DFT results

tricopper silicide (P6_3/mmc, hexagonal) / HSE12 / volume per atom 12 Å^3/atom
ordered Na0.5Li0.5S (P-6m2, hexagonal) / r2SCAN / volume per atom 20 Å^3/atom
ZnYAlCa (P4mm, tetragonal) / r2SCAN / volume per atom 24 Å^3/atom
Ga2Zn2YSr (P-3m1, trigonal) / HISS / volume per atom 23 Å^3/atom
AlIn3As3N (R3m, rhombohedral) / PBEsol / volume per atom 23 Å^3/atom
InAsS (P2_1/m, monoclinic) / LDA / volume per atom 21 Å^3/atom
AuInI2 (C2/m, monoclinic) / TPSS / volume per atom 41 Å^3/atom
fluorite-type strontium chloride (Fm-3m, cubic), -3% (001) biaxial strain / PET-MAD-S 1.6+D3(BJ) (machine-learned potential) / volume per atom 27 Å^3/atom [expt.: unstrained SrCl2 (Fm-3m): volume 28.30 Å³/atom (diffraction)]
TaAgCl6 (R-3, rhombohedral), +1.5% (0001) biaxial strain / BEEF-vdW / volume per atom 28 Å^3/atom
NbWCN (Pmma, orthorhombic) / PET-OMat-S (machine-learned potential) / volume per atom 11 Å^3/atom
LiLa2CuO2Te2 (P-4m2) / r2SCAN / volume per atom 21 Å^3/atom
Ti3LiAl2 (Cmmm) / HSE06 / volume per atom 16 Å^3/atom